Simulation summary

With r²SCAN, we obtain for rhombohedral GaAlNAs (space group #160) an average volume per atom of 16.3 Å^3/atom. With rMS-RPBEl, we obtain for tetragonal LiCa₂BiO (space group #123) an electron band mass of 0.15 m0. Experiment gives SrSiN2 (P21/c) a volume of 13.71 Å³/atom (150 K, diffraction). With r²SCAN, we obtain for SrSiN2 (space group I-42d) an average volume per atom of 13.2 Å^3/atom. Calculations on TiWPtAl3 (space group Amm2) (-1% uniaxial strain along [010]) with GGA-PBEsol yield a lowest zone-center optical phonon frequency (negative if imaginary) of 111.8 1/cm. Calculations on orthorhombic Mg₃STe₂ (space group #44) with r²SCAN yield a mass per unit volume of 3.366 g/cm^3, a mean NN distance of 2.576 Å, an a-axis lattice constant of 4.379 Å, a b lattice parameter of 13.19 Å, a lattice constant c of 6.153 Å and a ⟨d⟩ from the Mg site to its 4 NNs of 2.687 Å. With r²SCAN, we obtain for orthorhombic ZrPd₃Au₂ (space group #65) a ΔH_f of -0.59 eV/atom. With MACE-MPA-0 (machine-learned potential), we obtain for CMo2 (space group P-3m1) a lowest zone-center optical phonon frequency (negative if imaginary) of 109.0 1/cm. With HSE, we obtain for Hg2Zn2TeS3 (space group Cm) a computed lowest direct band-gap energy E_dir of 0.501 eV.